According to HSEsol, lead titanate (PbTiO$_3$) (P4mm, No. 99) (at 4 GPa) has a theoretical smallest direct gap of 2.968 eV. At the RPBE level, Nb2Zr2CN (P4mm) (on the lattice of Nb2W2CN) shows a theoretical band gap of 0.0 eV. At the PBEsol level, CsCl-type LiAg (-1% biaxial strain parallel to (110)) shows a density of states within about 0.2 eV of the Fermi level of 0.293 states/eV per atom, a mean Fermi velocity of 10.19 10⁵ m/s, a Drude plasma energy (mean over directions) of 7.747 eV, a resistivity times mean free path, ρλ (mean over directions) of 9.283 10⁻¹⁶ Ω m², an energy relative to the unstrained cell of 0.704 meV/atom and a mean in-plane stress, positive in tension of -0.865 GPa. According to PBE, L10 titanium aluminide (at 4 GPa) (remark: without LO-TO splitting) has a top optical phonon of 319 cm⁻¹. According to rSCAN, alpha-sodium azide (remark: doubtful: it includes the strain energy of another functional's geometry) has an energy of formation of -0.1 eV per atom. In experiments on NaN3 (R-3m), the formation enthalpy is 5.19 kcal/mol (298 K). At the revTPSS level, Co3NiAl4 (Im-3m) (remark: doubtful: it includes the strain energy of another functional's geometry) shows an energy of mixing from NiAl and CoAl in the Pm-3m structure of 14.26 meV/atom. At the PBEsol level, TiTa$_2$NbGe$_4$ (I$\bar{4}$m2, No. 119) shows a volume of 17 Å³ per atom. According to PBEsol, TaTiGe$_2$Si$_2$ (F222, No. 22) has a volume of 15 Å³ per atom. At the PBEsol level, zinc-blende GaP (F-43m) (+1% biaxial strain in the (001) plane) shows a hole mass (harmonic mean over directions) of 0.199 m_e, a shear modulus (Hill average) of 52.52 GPa, a Young's modulus (Hill average) of 129.6 GPa, an energy relative to the unstrained cell of 1.653 meV/atom and a Poisson's ratio (Hill average) of 0.234. Experiment gives unstrained GaP (F-43m) a hole mass of 0.6 m_e (weighted average), a shear modulus of 56.5 GPa, a Young's modulus of 140 GPa and a Poisson's ratio of 0.31 (single crystal). At the PET-OMAD-S (machine-learned potential) level, fcc rhodium shows a volume of 13 Å³ per atom. Experimentally, it has a volume of 13.75 Å³/atom (diffraction). According to r2SCAN, platinum (Pt) (Fm$\bar{3}$m, No. 225) (+3% biaxial (001) strain at constant perpendicular cell length) has a resistivity from phonons at 300 K (in the basal plane) of 16.53 μΩ cm, a resistivity from phonons at 300 K (along c) of 16.98 μΩ cm, an electron-phonon coupling constant λ of 1.012 and an electrons' mean free path at 300 K of 3.450 nm. When unstrained Pt (Fm-3m) is measured, the resistivity is 9.8 μΩ cm (annealed), the resistivity is 9.81 μΩ cm (273 K, bulk metal) and the electron–phonon coupling constant is 0.6 (empirical, from tunnelling, Tc and specific heat). According to PBEsol, 2H-silicon carbide (P6$_3$mc, No. 186) (+1% biaxial strain parallel to (10$\bar{1}$0)) has a theoretical band gap of 2.0 eV. Experimentally, unstrained SiC (2H, P63mc) has a band gap of 3.2 eV. According to PBEsol, Sc$_3$PbC (Pm$\bar{3}$m, No. 221) has a Poisson's ratio (Hill average) of 0.188, a longitudinal speed of sound in a polycrystal of 5.798 km/s, a transverse speed of sound in a polycrystal of 3.595 km/s and an elastic Debye temperature of 447.4 K. At the r2SCAN level, fluorite-type LuH2 (Fm-3m) shows a density of states within about 0.2 eV of the Fermi level of 0.178 states/eV per atom and a mean Fermi velocity of 7.779 10⁵ m/s. According to PBE, beta-PdCu (-1.2% biaxial strain parallel to (001)) has a resistivity times mean free path, ρλ (along c) of 9.614 10⁻¹⁶ Ω m², an energy relative to the unstrained cell of 1.031 meV/atom and a mean in-plane stress, positive in tension of -0.836 GPa. At the SevenNet-l3i5 (machine-learned potential) level, MgGeO$_2$ (R$\bar{3}$m, No. 166) shows a volume of 12 Å³ per atom.